Simulation summary

Experiment gives Cd0.5Zn0.5S0.5Se0.5 (wurtzite, P63mc) a band gap of 2.45 eV (film, 300 K, optical transmission). When CdZnSSe in P3m1 (at 4 GPa) is calculated with GW (G0W0 from PBE), the computed bandgap energy is 1.57 eV.
We ran PBE+D4 on Cd2STe in P3m1 (+1.5% biaxial strain in the (0001) plane) and found that its lowest ω_opt(Γ) (< 0 if imaginary) is 31.15 1/cm.
In experiments on MgS (Fm-3m), the bulk modulus is 78.9 GPa (powder, high-pressure equation of state). When MgS in Fm-3m (on the lattice of MgSe) is calculated with PET-OMat-S (machine-learned potential), the bulk modulus is 38 GPa.
When Sr3HfTi2O9 in Cmmm (+2% biaxial strain in the (001) plane, other dimensions held) is calculated with DFT-PBEsol (remark: doubtful: the result may have an error that comes from the set-up or the analysis), the m_e* is 0.64 m_e.
When the Mo-Ru-Co compound Mo3Ru3Co in R3m (+3% biaxial strain in the (0001) plane) is calculated with DFT-PBEsol, the magnetization M is 0.14 μ_B/atom.
We ran SevenNet-l3i5 (machine-learned potential) on TiReSi in P-62m (+2% uniaxial strain along [0001]) and found that its lowest ω_opt(Γ) (< 0 if imaginary) is 82.74 1/cm.
We ran DFT-PBE on the cobalt ruthenium nickel silicide CoRuNi2Si4 in Pm and found that its average distance from the Ru site to its 10 nearest neighbors is 2.575 Å.
When a sheet of PtTaVS6 is calculated with DFT (LDA), the density of states within about 0.2 eV of the Fermi energy is 0.576 states/eV per atom, the degree of spin polarisation around E_F is 87.07 % and the maximum spin magnetic moment on a single atom is 1.278 Bohr magnetons.
When HfV4C3 in P63/mmc is calculated with optB88-vdW, the computed bandgap energy is 0.00 eV.
We ran SCAN on the niobium zirconium tin sulfide NbZrSnS6 in P3m1 and found that its computed bandgap energy is 0.00 eV.
Experimentally, Co (P63/mmc) has an ordered moment of 1.72 μB (for Co, 0 K, neutron diffraction). We ran DFT-PBE on Co in I4/mmm and found that its density of states within about 0.2 eV of the Fermi energy is 1.316 states/eV per atom, its mean Fermi speed is 3.436 10⁵ m/s, its degree of spin polarisation around E_F is -78.79 % and its maximum spin magnetic moment on a single atom is 1.752 Bohr magnetons.
We ran DFT-PBE on the vanadium tungsten nitride VWN2 in R-3m (remark: doubtful) and found that its length of lattice vector a is 2.857 Å, its c is 16.21 Å, its crystal density is 11.43 g/cm^3, its average nearest-neighbor distance ⟨d_NN⟩ is 2.109 Å, its shortest N–neighbor distance in the first coordination shell is 2.086 Å and its first-shell N bond distance (max.) is 2.179 Å.
We ran DFT-r2SCAN on Sn4GeSi7 in Cm (+2% uniaxial strain along [010], other dimensions held) and found that its density of states within about 0.4 eV of the Fermi energy is 0.083 states/eV per atom, its strain energy per atom is 3.556 meV/atom and its σ_uniaxial (tensile > 0) is 2.392 GPa.
We ran DFT (LDA) on a two-dimensional crystal of BO2N (remark: doubtful) and found that its valence band maximum below the vacuum level is 7.76 eV.
We ran DFT-PBEsol on the sodium silver selenide NaAgSe in P4/nmm (remark: doubtful) and found that its elastic stiffness c44 is 16.42 GPa, its Poisson's ratio ν_H in the Hill approximation is 0.311, its speed of sound (longitudinal, polycrystalline) is 3.407 km/s, its aggregate shear-wave velocity V_S is 1.784 km/s and its Debye temperature from elastic constants is 214.8 K.
When KNiP3O9 in R3 (-1.5% biaxial strain in the (11-20) plane) is calculated with DFT-PBE, the magnetization M is 0.14 μ_B/atom.
Measurements on PtGe (Pnma) find a volume of 16.08 Å³/atom (diffraction). When MnP-type PtGe is calculated with DFT-PBE, the cell volume per atom is 17.0 Å³ per atom.
We ran DFT-PBEsol on Si7Ge3Sn4 in R3m (at 4.5 GPa) and found that its cell volume per atom is 22.9 Å³ per atom.
When the tin molybdenum sulfide SnMoS4 in P-6m2 (+2.4% biaxial strain in the (0001) plane) is calculated with vdW-DF-C09, the cell volume per atom is 20.2 Å³ per atom.
When the hafnium tin chloride HfSnCl8 in P2 (-3% uniaxial strain along [100]) is calculated with PET-MAD-S 1.6+D3(BJ) (machine-learned potential), the cell volume per atom is 26.7 Å³ per atom.
We ran DFT (LDA) on rhombohedral perovskite LaAlO3 (+1% biaxial strain in the (0001) plane) (remark: without LO-TO splitting) and found that its highest optical phonon frequency at Γ is 757 1/cm.
When the copper tantalum sulfide CuTaS3 in Pnma (+2% biaxial strain in the (001) plane) is calculated with optB88-vdW, the hole conductivity effective mass (directional harmonic mean) is 1.272 m_e.
Experiment gives LaScO3 (Pnma) a refractive index of 2.15 (film, ellipsometry at 400 nm). We ran DFT-PBEsol on the lanthanum scandium oxide LaScO3 in P3m1 and found that its lowest ω_opt(Γ) (< 0 if imaginary) is 133.7 1/cm, its one-third of the trace of the high-frequency dielectric tensor is 5.080, its static refractive index n(0) averaged over directions is 2.254 and its birefringence (n_e − n_o) is -0.053.
We ran DFT-PBEsol on the indium gallium aluminum nitride InGaAlN3 in Cm and found that its bulk modulus is 172 GPa.
When TiRuO3 in R3c (at 5 GPa) is calculated with DFT-PBEsol, the hole conductivity effective mass (directional harmonic mean) is 0.523 m_e.
We ran DFT-PBEsol on GaAlB2N4 in P1 (P1 order with 54% unlike pairs) and found that its crystal density is 4.281 g/cm^3, its average nearest-neighbor distance ⟨d_NN⟩ is 1.622 Å, its length of lattice vector a is 5.327 Å, its unit-cell parameter b is 5.648 Å and its c is 5.739 Å.
When beta-Lu2Si2O7 (+1% biaxial strain in the (001) plane) is calculated with DFT-PBE (remark: doubtful), the hole conductivity effective mass (directional harmonic mean) is 2.574 m_e.
When HfTi5C3N3 in Pm (+4.5% shear strain between [001] and [010]) is calculated with GFN1-xTB (tight binding), the strain energy per atom is 7.216 meV/atom and the stress in shear is 5.219 GPa.
We ran DFT-PBE on the Pt-Cu compound PtCu in P4/mmm and found that its cell volume per atom is 14.0 Å³ per atom.
When the tin silicide SnSi2 in P6/mmm is calculated with DFT-r2SCAN, the cell volume per atom is 20.3 Å³ per atom.
When In3Ga3N4As2 in P3m1 is calculated with DFT-PBE, the E_form is 0.01 eV per atom.
When luzonite-type Ga3InAs4 is calculated with DFT-PBEsol, the crystal density is 5.388 g/cm^3, the average nearest-neighbor distance ⟨d_NN⟩ is 2.485 Å, the length of lattice vector a is 5.771 Å and the average distance from the As site to its 4 nearest neighbors is 2.500 Å.